Computed values

[HSE06 hybrid DFT] Cu2V2O7 [C2/c]: calculated bandgap = 2.77 eV [measured: band gap 2.22 eV (powder, diffuse reflectance)]